Calculated properties

CdCoOS, (100)-oriented film, ca. 11 Å thick, in the ordered crystal's own setting, outermost Cd sites occupied by Pb by DFT-r2SCAN (remark: doubtful: the cells may differ in a second way, such as a distortion that only some of them made, so their differences needn't come from the stated change) -> density of states within about 0.2 eV of the Fermi energy 0.162 states/eV per atom, spin polarization around the Fermi energy -4.42 %, maximum local spin moment 2.431 μ_B
BaMg₂Au₂ (I4/mmm) by DFT-r2SCAN -> density of states within about 0.4 eV of the Fermi energy 0.480 states/eV per atom
IrCo₅Ni₄ (P3m1) by BEEF-vdW -> density of states within about 0.4 eV of the Fermi energy 1.215 states/eV per atom, spin polarization around the Fermi energy -58.44 %, maximum local spin moment 1.819 μ_B
RbZnP (112̄0) surface (P6₃/mmc), 4.1 Å thick film by DFT-PBEsol -> VBM depth below vacuum 2.98 eV
Mn₄GeS₈ (R3̄m) by DFT-HSE06 -> maximum local spin moment 4.323 μ_B
Sr2NbO4 (I4/mmm), Zr substituting for Nb, 1 in 5 by r2SCAN+rVV10 -> density of states within about 0.4 eV of the Fermi energy 0.295 states/eV per atom
Pt3Ni, (100) film, about 8 Å thick, with W for the outermost Ni by DFT-r2SCAN (remark: doubtful: a missing or small moment may come from starting with too little spin, or none) -> vacuum work function 5.53 eV
orthorhombic CoSe2 (Pnnm), Mg substituting for Co, 1 in 8 by optPBE-vdW -> density of states within about 0.4 eV of the Fermi energy 0.658 states/eV per atom
Au5Ag6Ga, (001) film, about 12 Å thick ({110} on the underlying tetragonal axes) by DFT-HSE06 -> vacuum work function 4.52 eV
Ga2BN3 (Imm2), (100) surface, 7.4 Å film by PET-OMat-S (machine-learned potential) -> surface energy σ 1.32 J/m²
WSSe (Pnma), 2D sheet, layer number N = 1 by HISS -> calculated band gap 2.25 eV [experiment: WSSe (P3m1): optical gap = 1.89 eV (film, 1 layer, 4 K, reflectance contrast and photoluminescence)]
HfRuSi (100) surface (Pnma), 15.9 Å thick film by WC -> density of states within about 0.2 eV of the Fermi energy 0.609 states/eV per atom
MgY2 (Cmcm), (001) surface, 5.4 Å film by SG4 (remark: doubtful: it includes the strain energy of another functional's geometry) -> surface energy σ 0.99 J/m²
Cs₂MgCdSbAs (I2₁2₁2₁) by DFT-r2SCAN -> polycrystalline shear wave velocity 1.624 km/s, Debye temperature from elastic constants 164.8 K
Ti2PtAl3 (P63/mmc), neutral Al-on-Pt antisite, 36-atom cell, from the pure elements by DFT-r2SCAN (remark: doubtful) -> ΔEf 2.31 eV
Ga3AlN4 (Pmm2), O substituting for N (next to 1 Al and 3 Ga), 1 in 16 by DFT-HSE06 (remark: doubtful: it includes the strain energy of another functional's geometry) -> energy of substitution -0.30 eV
CdZn₃S₄ (Pmn2₁) by DFT (LDA) -> calculated band gap 1.86 eV [experiment: Cd0.25Zn0.75S (alloy, P63mc): band gap = 3.2 eV (film, optical absorption)]
MgCdSSe (100) surface (Pmn2₁), 10.4 Å thick film by DFT (LDA) -> VBM depth below vacuum 6.14 eV
TaNbCSe2 (Cm) by r2SCAN+D3(BJ) -> formation energy from the elements -0.93 eV per atom
TiTa3W2N6 (P3m1), neutral N vacancy (site 1 of 6), 48-atom cell by HSE12 -> total spin magnetic moment of the cell 1.174 μ_B, maximum local spin moment 0.193 μ_B
PdCu₂Sn₄ (101̄1) surface (R3̄m), 7.3 Å thick film by rMS-RPBEl (remark: doubtful: it includes the strain energy of another functional's geometry) -> surface energy σ 0.65 J/m²
ZrIrSi (Pnma) by DFT-PBEsol -> formation energy from the elements -1.17 eV per atom
Mo₃VS₆Se₂ (Pm) by OFR2 -> density of states within about 0.4 eV of the Fermi energy 0.323 states/eV per atom
ScBi₂S₄Cl (C2/m) by DFT-PBEsol (remark: doubtful: it relaxed to a cell whose proportions differ from the given one's by over 8%; without LO-TO splitting) -> highest-frequency Γ mode without LO–TO splitting 303 cm-1